Calculated properties

TiW7 in Cmmm
functional: GFN1-xTB (tight binding)
atomic volume: 16.7 Å3/atom

Zn2SeTe in R3m
functional: GGA-PBE
atomic volume: 26.4 Å3/atom

W3Mo in P2/m
functional: rev-vdW-DF2
atomic volume: 15.9 Å3/atom

ordered Ge<sub>0.3</sub>Si<sub>0.7</sub> in Imm2, #44, -0.8% biaxial strain in the (001) plane
functional: GGA-PBEsol
atomic volume: 20.6 Å3/atom

ordered Si<sub>0.5</sub>Ge<sub>0.5</sub> in Imm2, #44
functional: r²SCAN
atomic volume: 21.4 Å3/atom

Mn3 N1 Ni1 in P-4m2, #115
functional: GGA-PBEsol
atomic volume: 10.5 Å3/atom
observed: Mn3 N1 Ni1 (Pm-3m): volume 11.74 Å³/atom (diffraction)

AlB2-type MgB<sub>2</sub> in P6/mmm, #191
functional: PET-OMat-S (machine-learned potential)
atomic volume: 9.6 Å3/atom
observed: volume 9.68 Å³/atom (diffraction)

In3Na5O4 in Pmm2, -1% uniaxial strain along [010]
functional: r²SCAN
atomic volume: 17.7 Å3/atom

Ag1 Ga1 Y2 in P4/mmm, #123
functional: GGA-PBE
atomic volume: 23.6 Å3/atom

Bi2TeI in R-3m, -3.6% biaxial strain in the (0001) plane
functional: PBE+D3
atomic volume: 37.6 Å3/atom

C2 Mo1 Si1 in R3m, #160
functional: MACE-MPA-0 (machine-learned potential)
atomic volume: 11.7 Å3/atom

Bi1 Cu1 Li2 in Fm-3m, #225, at 12 GPa
functional: WC
atomic volume: 14.0 Å3/atom

Hg5SSe4 in R3m
functional: PET-OMat-S (machine-learned potential)
atomic volume: 30.0 Å3/atom

ordered Ge<sub>0.25</sub>Si<sub>0.75</sub>C in Pmm2, #25
functional: GFN1-xTB (tight binding)
atomic volume: 12.2 Å3/atom

Al2 As3 In4 N3 in Cm, #8
functional: LDA
atomic volume: 18.8 Å3/atom

Au5 Bi1 in R32, #155, +0.8% uniaxial strain along [1-100]
functional: PBE+D3
atomic volume: 19.6 Å3/atom

Au7Ag3Sn2Bi3 in P3m1, at 1.5 GPa
functional: GGA-PBE
atomic volume: 23.3 Å3/atom

Ge5 Hf1 N8 in Pm, #6
functional: GGA-PBE
atomic volume: 13.5 Å3/atom

Ti2TaC2Si in P63mc
functional: PET-MAD-S 1.6 (machine-learned potential)
atomic volume: 12.3 Å3/atom

AlB2N3 in R32, at 1 GPa
functional: r2SCAN+rVV10
atomic volume: 9.7 Å3/atom

Ge3Si in P3m1, +1.2% uniaxial strain along [11-20]
functional: Tersoff (force field)
atomic volume: 22.1 Å3/atom

Al1 Lu1 O3 in I4/mcm, #140
functional: MACE-MPA-0 (machine-learned potential)
atomic volume: 9.9 Å3/atom

2H-WTe2 in P63/mmc
functional: rev-vdW-DF2
atomic volume: 25.5 Å3/atom

ordered InP<sub>0.5</sub>As<sub>0.5</sub> in R3m, #160
functional: PET-OMat-S (machine-learned potential)
atomic volume: 28.0 Å3/atom

Bi1 Ge2 S5 Sb1 in P3m1, #156
functional: r2SCAN+rVV10
atomic volume: 22.7 Å3/atom

LiSbO3 in R-3, -4.5% biaxial strain in the (11-20) plane
functional: GGA-PBE
atomic volume: 11.1 Å3/atom
observed: unstrained LiSbO3 (Pnna): volume 10.78 Å³/atom (diffraction)

ordered Hf<sub>0.25</sub>Zr<sub>0.25</sub>Ti<sub>0.5</sub>Si in Pm, #6, +0.75% biaxial strain in the (010) plane
functional: GGA-PBEsol
atomic volume: 16.0 Å3/atom

Fe1 Mn1 O6 Ti2 in R3, #146, at 1.5 GPa
functional: r²SCAN
atomic volume: 10.4 Å3/atom

ordered Al<sub>0.25</sub>Ga<sub>0.75</sub>Te<sub>0.375</sub>Se<sub>0.375</sub>S<sub>0.25</sub> in Pm, #6, at 1.5 GPa
functional: PBE+D3(BJ)
atomic volume: 24.7 Å3/atom

hexagonal ZnTe in P6<sub>3</sub>mc, #186
functional: GGA-PBE
atomic volume: 29.4 Å3/atom
observed: volume 27.59 Å³/atom (diffraction)

Al1 O4 Sb1 in P3<sub>1</sub>21, #152
functional: GGA-PBE
atomic volume: 16.4 Å3/atom

Fe2 Ni3 Pt3 in P4mm, #99
functional: SevenNet-l3i5 (machine-learned potential)
atomic volume: 13.4 Å3/atom